First-principles data

rhombohedral ZrAl3 (R-3m); HSEsol; calculated band gap: 0.00 eV [lab value: ZrAl3 (tetragonal, I4/mmm): band gap = 0 eV (a metal, no gap)]
tetragonal YRhAu2 (I4/mmm); GGA-PBEsol; calculated band gap: 0.00 eV
B1 CaTe; MS1; calculated band gap: 2.12 eV [lab value: optical gap = 4.1 eV]
chalcopyrite-type ZnSnSb2, ε_biax = +3.6% in the (001) plane; LDA; calculated band gap: 0.00 eV [lab value: unstrained ZnSnSb2 (chalcopyrite, I-42d): band gap = 0.4 eV (298 K)]